DFT-r2SCAN run on orthorhombic ordered Ga0.5Al0.5P (space group Pmm2) (remark: doubtful: it includes the strain energy of another functional's geometry) finished: energy per atom referenced to the Pm-ordered phase with 44% unlike pairs = 1.072 meV/atom
SevenNet-0+D3(BJ) (machine-learned potential) run on trigonal WSeTe (space group P-3m1), (0001) biaxial strain, ε = +2% finished: lowest zone-center optical phonon frequency (negative if imaginary) = 16.76 cm⁻¹
DFT-r2SCAN run on tetragonal NaMgSb (space group P4/nmm) finished: cell volume per atom = 27.4 A^3/atom [expt.: volume = 27.57 Å³/atom (diffraction)]
DFT-r2SCAN run on trigonal Cd2MgSe3 (space group P3m1), uniaxial [1-100] strain of +4.5% finished: CBM effective mass = 0.13 m₀
PBE0 run on TiSiC2 (space group R3m) finished: calculated smallest valence-to-conduction band gap at the same k-point = 2.949 eV
PW91 run on beta-diniobium nitride (space group P-31m) finished: DOS near E_F (about ±0.2 eV) = 0.384 states/eV per atom
DFT-r2SCAN run on lead selenide (PbSe), two-dimensional (2D) nanosheet, uniaxial strain of +1% in the sheet plane, transverse to the shortest primitive vector finished: harmonic mean of the directional hole effective masses = 0.147 m₀, E_strained − E_unstrained = 0.473 meV/atom, uniaxial stress (tension positive) = 0.341 N/m
PET-MAD-S 1.6 (machine-learned potential) run on SnSi4C3Ge2 (space group P3m1) finished: bulk elastic modulus = 119 GPa
DFT-PBE run on Ge6SSe2Te3 (space group C2), +0.5% biaxial strain in the (001) plane finished: E_strained − E_unstrained = 0.130 meV/atom, mean in-plane normal stress in the tension-positive convention = 0.285 GPa
MACE-MPA-0 (machine-learned potential) run on TlGaTe2 (space group I4/mcm), -3% uniaxial strain along [001] finished: cell volume per atom = 32.2 A^3/atom [expt.: unstrained TlGaTe2 (I4/mcm): volume = 30.48 Å³/atom (diffraction)]
DFT-PBEsol run on trigonal BeCdNCl (space group P3m1), at p = 5 GPa finished: calculated smallest valence-to-conduction band gap at the same k-point = 0.495 eV
GFN1-xTB (tight binding) run on trigonal Bi7AsTe4 (space group P3m1) finished: elastic stiffness coefficient c11 = 91.37 GPa, elastic stiffness coefficient c12 = 59.85 GPa, elastic stiffness coefficient c13 = 78.53 GPa, elastic stiffness coefficient c33 = 118.2 GPa, elastic stiffness coefficient c44 = -17.19 GPa
DFT (LDA) run on trigonal ordered AlSe0.75S0.25 (space group P3m1) (remark: without LO-TO splitting) finished: highest phonon wavenumber at q = 0 (without LO–TO splitting) = 473 cm⁻¹
PBE+D3(BJ) run on trigonal AuGaSSe (space group P-3m1) finished: cell volume per atom = 21.0 A^3/atom
DFT-PBEsol run on hexagonal scandium nitride (ScN) (space group P-6m2) finished: ΔE relative to the B1 phase = 530.6 meV/atom
DFT-PBEsol run on alpha-CsCl (space group Pm-3m), +1% biaxial strain in the (111) plane (remark: without LO-TO splitting) finished: highest phonon wavenumber at q = 0 (without LO–TO splitting) = 97 cm⁻¹ [expt.: CsCl (Pm-3m): highest zone-centre phonon = 101 cm⁻¹ (film, far-infrared transmission)]
DFT-HSE06 run on tungsten diselenide (WSe2), two-dimensional (2D) nanosheet finished: calculated smallest valence-to-conduction band gap at the same k-point = 2.013 eV
PET-OMat-S (machine-learned potential) run on antifluorite magnesium plumbide finished: cell volume per atom = 27.5 A^3/atom [expt.: volume = 26.38 Å³/atom (293 K, diffraction)]
PET-OMat-S (machine-learned potential) run on orthorhombic ordered Zr0.5Ti0.5Ge (space group Pmn2_1) finished: lowest zone-center optical phonon frequency (negative if imaginary) = 100.9 cm⁻¹
DFT-PBE run on orthorhombic tungsten diphosphide (WP2) (space group Cmc2_1), (100) biaxial strain, ε = -0.5% finished: lattice parameter a = 3.199 Å, lattice parameter b = 11.15 Å, unit-cell edge length c = 4.978 Å, volumetric mass density = 9.190 g/cm3, avg. NN distance r_NN = 2.272 Å, d_min(P–first shell) = 2.162 Å [expt.: WP2 (Cmc21): a = 3.168, b = 11.165, c = 4.975 Å (295 K, X-ray diffraction, on the paper's own axes); unstrained WP2 (MoP2 type, Cmc21): density = 9.17 g/cm³]
PET-OMAD-S (machine-learned potential) run on trigonal CdZnSSe (space group P3m1), uniaxial [0001] strain of +3.6% finished: lowest zone-center optical phonon frequency (negative if imaginary) = 50.01 cm⁻¹
DFT-r2SCAN run on rhombohedral RbFeP3O9 (space group R3) finished: largest atomic spin magnetic moment = 3.690 Bohr magnetons
PET-MAD-S 1.6 (machine-learned potential) run on NbRu11 (space group R32) (remark: without LO-TO splitting) finished: highest phonon wavenumber at q = 0 (without LO–TO splitting) = 229 cm⁻¹
PET-OMAD-S (machine-learned potential) run on tetragonal SiS2 (space group I-42d), -0.8% biaxial strain in the (001) plane finished: E_strained − E_unstrained = 0.135 meV/atom, mean in-plane normal stress in the tension-positive convention = -0.128 GPa